First-principles data

Calculations on WCo2Cu (space group I4/mmm) with PBEsol yield a V/N of 12 Å³ per atom.

Calculations on lithium aluminum disulfide (LiAlS₂) (space group P3m1) with PET-OMat-S+D3(BJ) (machine-learned potential) yield a V/N of 17 Å³ per atom.

With PET-OMAD-S (machine-learned potential), we obtain for KSr4 (space group R-3m) a V/N of 54 Å³ per atom.

With PET-MAD-S 1.6 (machine-learned potential), we obtain for HgRbF (space group P4/nmm) a V/N of 26 Å³ per atom.

Calculations on K2ThCl4IBr (space group Cm) with MS0 yield a V/N of 36 Å³ per atom.

Calculations on InV₂N (space group R3̄m) with PBEsol yield a V/N of 13 Å³ per atom.

With LDA, we obtain for ordered GeS₀.₅Te₀.₅ (space group Cm) (biaxially strained by -0.5% in the (001) plane) a V/N of 22 Å³ per atom.

With mBEEF, we obtain for Bi2OTe2 (space group Cmc21) a V/N of 30 Å³ per atom.

With LDA, we obtain for PtRhMo₂ (space group Pmmm) a V/N of 14 Å³ per atom.

With HSE06, we obtain for chalcopyrite copper gallium selenide a V/N of 22 Å³ per atom. Measurements on it find a volume of 21.76 Å³/atom (293 K, diffraction).

Calculations on Y3Cu3SiGe2 (space group P-62m) with optPBE-vdW yield a V/N of 19 Å³ per atom.

With r2SCAN, we obtain for Ag₃ZnPt₄La₂ (space group C222) (biaxially strained by -2% in the (100) plane) a V/N of 20 Å³ per atom.